Simulation summary

Within PBEsol, CuZnO<sub>2</sub> (P3m1) is found to have a lattice constant a of 3.178 Å, a lattice constant c of 5.252 Å, a density of 5.818 g/cm³ and a mean distance to the nearest neighbour of 1.937 Å.

TiFe<sub>6</sub>Ge<sub>6</sub> (P6/mmm) was studied in PBE, where its lattice constant a equals 5.023 Å and its lattice constant c equals 8.055 Å. In experiments on it, a = 5.027, c = 8.026 Å (powder X-ray diffraction).

Within PBE+D3(BJ), W4S7Se (P3m1) is found to have a lattice constant a of 3.169 Å, a lattice constant c of 24.43 Å, a density of 8.121 g/cm³, a mean distance to the nearest neighbour of 2.419 Å, a shortest distance from W to its first shell of neighbours of 2.403 Å and a longest distance from W to its first shell of neighbours of 2.524 Å.

ScRu<sub>3</sub>Fe<sub>3</sub>P<sub>4</sub> (P-6m2) was studied in PBE, where its lattice constant a equals 6.844 Å and its lattice constant c equals 3.477 Å.